Task: estimate the LDA result for Al2Ag2Sr [I4/mmm, no. 139] (remark: without LO-TO splitting).
Answer: ω_max(Γ) 314 1/cm

Task: estimate the MACE-MPA-0 (machine-learned potential) result for Y2RhZn [P4/mmm] (+3% biaxial strain in the (001) plane).
Answer: mean atomic volume 22.3 Å3/atom

Task: estimate the GW (G₀W₀@PBEsol) result for ZnMgO2 [R-3m, no. 166] (uniaxial strain ε = -2% along [0001]).
Answer: computed bandgap 4.69 eV
In experiments on Mg0.5Zn0.5O (alloy), the band gap is 4.5 eV (film).

Q: What does r²SCAN+rVV10 give for cubic calcium titanium oxide?
A: The compression modulus is 199 GPa.
Experiment gives CaTiO3 (orthorhombic perovskite, Pnma) a bulk modulus of 170.9 GPa (single crystal, single-crystal XRD equation of state).

Task: estimate the PBE result for C15 Ni2Ca (+2.4% biaxial strain in (001), no Poisson relaxation).
Answer: density of states N(E) averaged over approximately E_F ± 0.2 eV 0.970 states/eV per atom, energy difference ΔE with respect to the unstrained lattice 10.21 meV per atom and average in-plane stress (tensile positive) 4.432 GPa

Task: estimate the LDA result for hcp thulium [P63/mmc, no. 194] (+3% biaxial strain in (0001), no Poisson relaxation).
Answer: total magnetic moment per atom 1.11 μB/atom
In experiments on unstrained Tm (P63/mmc), the saturation moment per atom is 7.14 μB.

Task: estimate the PBEsol result for MoW [Cmmm, no. 65].
Answer: density of states N(E) averaged over approximately E_F ± 0.2 eV 0.532 states/eV per atom and mean carrier speed at the Fermi energy 7.770 10⁵ m/s

Task: estimate the PET-OMat-S (machine-learned potential) result for Pd2CoFe2 [I4mm, no. 107].
Answer: C44 93.83 GPa